Calculated properties

DFT (LDA) gives a sheet of BiSbTe3 (R-3m) (1 layer) an ionization energy of 5.33 eV.
DFT-PBEsol predicts that the monoclinic ordered Sc0.5In0.25Al0.25N (010) surface (C2/m) (7.9 Å thick) has an ionization energy of 3.90 eV.
r²SCAN+D3(BJ) gives an isolated sheet of hexagonal ordered GaTe0.5Se0.5 (P63mc) (2-layer) (remark: doubtful) an ionization energy of 5.73 eV.
DFT-PBE predicts that the m-HfO2 (001) surface (5.2 Å thick) has an ionization energy of 7.19 eV.
r²SCAN+rVV10 predicts that an isolated sheet of monoclinic PtSnS4 (C2/m) (1-layer-thick film) has an ionization energy of 6.39 eV.
PBEsol+D3(BJ) predicts that the orthorhombic ordered CdS0.5Se0.5 (010) surface (Pmc21) (21.9 Å thick) has an ionization energy of 5.68 eV.
r²SCAN+D3(BJ) gives the (010) surface of BiSb3SeTe5 (Cm) (6.4 Å film) an ionization energy of 4.95 eV.
DFT-PBE predicts that the α-Sn (110) surface (d_slab = 9.2 Å, hydrogen termination) has an ionization energy of 4.51 eV.
RPBE gives the rhombohedral Sn2CGe (11-20) surface (R3m) (4.0 Å thick) an ionization energy of 4.41 eV.
When WS2 (R3m) is measured, the ionisation energy is 5.74 eV (film, 1 layer). DFT-HSE06 gives an isolated sheet of hexagonal WS2 (P63/mmc) (2-layer) an ionization energy of 5.69 eV.
Experiment gives the (111) surface of Cu2O (Pn-3m) an ionisation energy of 5.62 eV (cuprite, simple cubic, (111) face, 300 K, photoemission with 6 eV laser light). DFT-PBEsol predicts that the (111) surface of cuprite (Cu2O) (9.7 Å thick) has an ionization energy of 4.86 eV.
PBE+D3(BJ) predicts that the tetragonal AlGa2As2Sb (100) surface (I-4m2) (4.2 Å thick) has an ionization energy of 4.95 eV.
DFT-PBEsol gives the monoclinic Al2Si2O7 (001) surface (C2/c) (13.2 Å thick) an ionization energy of 6.89 eV.
HSE06@PBE predicts that the (11-20) surface of GeSi3 (R3m) (3.9 Å film, hydrogen-capped) has an ionization energy of 5.49 eV.
DFT-r2SCAN predicts that the (11-20) surface of CdHgZn2S4 (P3m1) (7.9 Å film) has an ionization energy of 6.19 eV.
DFT-PBE gives the (100) surface of CdZn4SSe4 (Imm2) (6.1 Å film) an ionization energy of 5.76 eV.